Al2Nb3 in P4/mbm
functional: WC
remark: doubtful: it includes the strain energy of another functional's geometry
formation energy per atom: -0.25 eV atom⁻¹

orthorhombic tantalum(V) nitride, under uniaxial strain of -3% in the [001] direction
functional: HSE12s
calculated lowest direct bandgap: 2.461 eV

Ni2Co3AgTa2 in Cmmm
functional: MACE-MPA-0 (machine-learned potential)
V/N: 13.0 Å³ per atom

CuSi in Immm
functional: LDA
N(E) within ~0.2 eV of EF: 0.250 states/eV per atom
mean Fermi velocity ⟨vF⟩: 8.502 10⁵ m/s

sulfur trioxide (SO3) in P-421c
functional: PBEsol+D3
me*: 1.25 m_e

In4GeSb2Se in I-42m
functional: r²SCAN
bulk modulus K: 45 GPa

Ru2B3 in P63/mmc, (11-20) biaxial strain, ε = -1%
functional: PET-MAD-S 1.6 (machine-learned potential)
V/N: 9.3 Å³ per atom
expt.: unstrained Ru2B3 (P63/mmc): volume = 9.36 Å³/atom (diffraction)

Mg6Si2NF in Fm-3m, (111) biaxial strain, ε = -1.6%
functional: HSE
calculated energy band gap: 0.00 eV

Cd3Hg2ZnTe6 in Cm, +1.5% biaxial strain in the (001) plane
functional: GGA-PBEsol
remark: doubtful: the gap is so narrow that the bands may be crossed or inverted
calculated energy band gap: 0.06 eV

La2Zr2S7 in Fd-3m
functional: HSE
formation energy per atom: -1.98 eV atom⁻¹

MnAu5 in Amm2
functional: PBEsol+DMFT
remark: doubtful: differences from other cells or methods may come from unequal k-meshes, smearings or other settings
largest lasting magnetic moment of any d shell in the paramagnetic regime: 3.885 μ_B
max. instantaneous d moment: 3.967 μ_B

GaNi2PtSc4 in R-3m
functional: MACE-MPA-0 (machine-learned potential)
GH: 44.60 GPa
modulus of elasticity (Hill average): 116.8 GPa
c11: 168.3 GPa
c12: 72.29 GPa
c13: 67.37 GPa
c33: 167.2 GPa